| Crystal | Space group | System | Method | Remark | Result | experiment |
|---|---|---|---|---|---|---|
| Zr2CrB2 | P4/mbm | - | PBE | not the ground state | lattice parameter a 6.208 Å; unit cell dimension c 3.409 Å; mass density 6.473 g cm⁻³; average nearest-neighbor distance ⟨d_NN⟩ 2.243 Å; shortest Zr–neighbor distance in the first coordination shell 2.522 Å; longest Zr bond length in the first coordination shell 2.837 Å | - |
| AlAuZnO4 | R3m | - | PBEsol+D3(BJ) | - | calculated E_gap 0.00 eV | - |
| Ga3RuC4 | Immm | - | LDA | doubtful: it includes the strain energy of another functional's geometry | ΔH_f 0.79 eV/atom | - |
| Pb5HgTe6 | P-6m2 | - | PBE | - | V/N 42.4 A^3/atom | - |
| Ni2MgGe | Fm-3m | - | MACE-MPA-0 (machine-learned potential) | without LO-TO splitting | highest Γ-point phonon frequency 299 cm^-1 | - |
| InGe2NbO6 | P4/mmm | - | PBEsol | - | electron effective mass m* 0.26 m₀ | - |
| Ni9PtMn2 | P4/mmm | - | MACE-MPA-0 (machine-learned potential) | - | elastic stiffness c44 123.1 GPa; Voigt-Reuss-Hill Poisson ratio ν_VRH 0.289; longitudinal sound velocity v_l (polycrystalline) 5.708 km s⁻¹; speed of sound (shear waves, polycrystal) 3.110 km s⁻¹; θ_D from the mean sound velocity 454.9 K | - |
| InTiScC | P-6m2 | - | PET-OMat-S (machine-learned potential) | - | V/N 16.8 A^3/atom | - |
| Ge5Si9 | R3m | - | PBEsol | - | elastic stiffness c33 178.0 GPa; elastic stiffness c44 52.28 GPa; Voigt-Reuss-Hill Poisson ratio ν_VRH 0.221; hardness (Vickers, empirical estimate) 8.773 GPa; longitudinal sound velocity v_l (polycrystalline) 6.817 km s⁻¹; speed of sound (shear waves, polycrystal) 4.080 km s⁻¹ | - |
| SiC | P-6m2 | - | LDA | - | V/N 10.6 A^3/atom | SiC (51-layer polytype, R3m): volume = 10.34 Å³/atom (diffraction) |
| Ge2Sc2O5 | P-3m1 | - | LDA | - | V/N 12.5 A^3/atom | - |
| TiZrHf2O8 | Cm | -1% biaxial strain parallel to (010) | PBE | - | direction-averaged hole mass m_h (harmonic mean) 2.796 m₀ | - |